With DFT-PBEsol, we obtain for cementite (Fe3C) an energy of formation of 0.0 eV/atom. Experimentally, it has a formation enthalpy of 5.98 kcal/mol (orthorhombic, 298 K).
With DFT-PBEsol, we obtain for Li6TeO6 [#148] (+1.2% (0001) biaxial strain) (remark: doubtful) a hole mass (harmonic mean over directions) of 6.243 m_e.
Calculations on In3GaSe4 [P3m1] with PET-OMat-S+D3(BJ) (machine-learned potential) yield a bulk modulus of 28 GPa.
Calculations on Zn3S2Te [#156] with DFT (r2SCAN) yield an elastic constant C13 of 37.06 GPa, an elastic constant C33 of 126.0 GPa, an elastic constant C44 of 26.19 GPa, a Poisson's ratio (Hill average) of 0.294, a longitudinal speed of sound in a polycrystal of 4.710 km/s and a transverse speed of sound in a polycrystal of 2.543 km/s.
Calculations on tin lead zirconium oxide (SnPbZr2O6) [#25] (under uniaxial strain of +1.5% in the [010] direction) with HSE06@PBE yield a calculated band gap of 2.5 eV.
Calculations on C15 Au2Bi with PET-MAD-S 1.6 (machine-learned potential) yield an energy of formation of 0.0 eV/atom.
Calculations on BaHg2Si2Se7 [Pc] with HSE06@PBE yield a calculated smallest direct gap of 1.852 eV.
Calculations on rubidium tin oxide (Rb4SnO4) [#2] (under uniaxial strain of +1% in the [100] direction) with DFT-PBE yield a volume of 24 Å³/atom. When unstrained Rb4SnO4 (P-1) is measured, the volume is 22.45 Å³/atom (293 K, diffraction).
With DFT (r2SCAN), we obtain for ordered Al0.75In0.25N [#139] (under uniaxial strain of +1.2% in the [001] direction) a volume of 10 Å³/atom.
With DFT (LDA), we obtain for ruthenium iron selenide (RuFeSe4) [#10] a calculated smallest direct gap of 0.810 eV.
Calculations on cobalt carbide (Co3C) [#62] (under uniaxial strain of -3.6% in the [100] direction) with MACE-MPA-0 (machine-learned potential) yield a volume of 9 Å³/atom.
With vdW-DF, we obtain for the Fe-Pt-Ni compound FePtNi2 [#25] a net moment of 1.2 μB/atom.
With hybrid DFT (HSE06), we obtain for ordered CdS0.25Se0.5Te0.25 [#25] (under uniaxial strain of +1% in the [010] direction) a calculated band gap of 1.1 eV.
With SCAN, we obtain for MgSiN2 [#160] (-1.5% (0001) biaxial strain) an energy relative to the unstrained cell of 7.503 meV/atom and a mean in-plane stress, positive in tension of -6.746 GPa.
Calculations on ordered Sn0.0625Ge0.0625Si0.875 [#111] (under uniaxial strain of +3% in the [001] direction) with DFT (r2SCAN) yield a mean transverse strain of -0.771 %.
Calculations on titanium molybdenum nitride (TiMoN2) [#194] (external pressure of 8 GPa) with DFT-PBEsol yield a density of states within about 0.2 eV of the Fermi level of 0.581 states/eV per atom.
Calculations on HfTiNb2N4 [P2/m] with DFT (LDA) (remark: doubtful: it includes the strain energy of another functional's geometry) yield an energy of formation of -2.0 eV/atom.
Calculations on PbFBr [#129] (fixed PbFCl cell) with DFT-PBE yield a mean electron mass of 0.40 m_e.
With PBE+U, we obtain for europium ruthenium phosphide (EuRu4P2) [#136] an energy of formation of -0.5 eV/atom.
With vdW-DF-C09, we obtain for ordered GaP0.4As0.6 [#119] (under uniaxial strain of -0.5% in the [100] direction) a calculated smallest direct gap of 0.603 eV. Experimentally, unstrained GaP0.4As0.6 (alloy, F-43m) has a band gap of 1.91 eV (300 K).
Calculations on a sheet of lead oxide (PbO) (in-plane uniaxial ε = +2.4%, ⊥ shortest lattice translation) with WC yield a calculated band gap of 2.7 eV.
Calculations on Ta3NbCr2N6 [Pm] (spins ferromagnetic) with DFT-PBE yield an energy of formation of -0.8 eV/atom.
Calculations on the Ir-Rh-Co compound IrRh2Co3 [#8] ([010]–[001] shear strain: +6.75%) with DFT (LDA) yield a net moment of 0.8 μB/atom.
With DFT-PBEsol, we obtain for GeSn2O3 [#11] a mean distance from the Ge site to its 4 nearest neighbours of 2.060 Å.